First-principles data

formula	symmetry	system	theory	remark	result	experimental value
AlBN2	Pmma	-	DFT-LDA	-	calculated lowest direct bandgap 2.620 eV	-
ordered Na₀.₅Li₀.₅Ta₀.₅Nb₀.₅O₃	No. 146	-	DFT-LDA	-	volume 10.9 Å^3/atom	-
ordered ZnS₀.₇₅Se₀.₂₅	No. 6	uniaxial strain ∥ [001]: +0.75%	HSE06@PBE	-	calculated VBM–CBM gap 2.88 eV	-
Hf2GeSiO8	I-4	-1.5% uniaxial strain along [100]	DFT (PBEsol)	-	lattice parameter c 10.48 Å; D_calc 8.169 g cm⁻³; average nearest-neighbor distance 1.782 Å; shortest bond length from Hf to its first coordination sphere 2.087 Å; largest Hf–ligand distance in the first coordination shell 2.303 Å; avg. transverse strain ε_T 0.496 %	-
Sc₃Zn₂InO₈	No. 8	+1.5% biaxial strain parallel to (010)	DFT (PBE)	-	unit-cell parameter a 18.14 Å; lattice parameter b 3.364 Å; lattice parameter c 6.034 Å; D_calc 4.612 g cm⁻³; average nearest-neighbor distance 2.055 Å; shortest bond length from Zn to its first coordination sphere 2.006 Å	-
Fe₂Co₅Ni	No. 123	-	PET-OMat-S (machine-learned potential)	-	bulk elastic modulus 165 GPa	-
PdNiGeSi	Pmm2	-	SevenNet-l3i5 (machine-learned potential)	doubtful: it relaxed to a cell whose proportions differ from the given one's by over 8%	formation enthalpy -0.31 eV/atom	-
α-cristobalite-like carbon dioxide	No. 92	uniaxial strain ∥ [001]: +0.5%	DFT (PBE)	-	volume 7.9 Å^3/atom	unstrained CO2 (Pa-3): volume = 14.82 Å³/atom (150 K, diffraction)
ordered GaP₀.₅As₀.₅	No. 156	uniaxial strain ∥ [0001]: +0.8%	GFN1-xTB (tight binding)	-	energy difference ΔE with respect to the unstrained lattice 0.557 meV per atom; σ_uniaxial (tensile > 0) 0.947 GPa	-
cubic barium titanate	No. 221	uniaxial strain ∥ [001]: +2%	DFT (PBE)	doubtful	harmonic average of the effective mass of holes over crystal directions 1.212 mₑ	-
strontium hafnate (SrHfO₃)	No. 221	constrained to the SrTiO₃ lattice	DFT (PBEsol)	-	Poisson's ratio (Voigt–Reuss–Hill average) 0.301; speed of sound (longitudinal, polycrystalline) 7.772 km s⁻¹; transverse elastic wave velocity in the polycrystal 4.148 km s⁻¹; Debye temperature from elastic constants 605.1 K	unstrained SrHfO3 (orthorhombic perovskite, Pnma): longitudinal speed of sound = 6118 m/s, or 6.118 km/s (ceramic, 298 K, 91% dense, ultrasonic pulse-echo), transverse speed of sound = 3531 m/s (ceramic, 298 K, 91% dense, ultrasonic pulse-echo), Debye temperature = 490 K (ceramic, from elastic constants, 91% dense, ultrasonic pulse-echo)
Ti₃Co₃Ge₂Si	No. 174	pressurized to 12 GPa	PET-OMAD-S (machine-learned potential)	-	volume 12.3 Å^3/atom	-